rhombohedral Ba2CaB2O6 [R-3m]; r2SCAN; min. optical phonon freq. at Γ (imag. as negative) 41.94 cm⁻¹
MgHgZn2Te4 [R3m]; PBEsol (remark: doubtful); Tr(κ_L)/3 at 300 K 2.005 W m-1 K-1; lattice thermal conductivity (κ_xx + κ_yy + κ_zz)/3 at 300 K with one isotope per element 2.038 W m-1 K-1
InB3As4 [P-4m2]; PBEsol; min. optical phonon freq. at Γ (imag. as negative) 45.75 cm⁻¹
marcasite-type FeSe2 [Pnnm], (010) plane strained biaxially by +2%; r2SCAN; lattice parameter a 4.878 Å; lattice parameter b 5.730 Å; c-axis lattice parameter 3.654 Å; theoretical density 6.951 g cm⁻³; average nearest-neighbor distance ⟨d_NN⟩ 2.367 Å; shortest bond length from Se to its first coordination sphere 2.367 Å; vs observed: FeSe2 (Pnnm): a = 4.8, b = 5.782, c = 3.583 Å (diffraction, on the paper's own axes); unstrained FeSe2 (Pnnm): density 7.134 g/cm³ (300 K)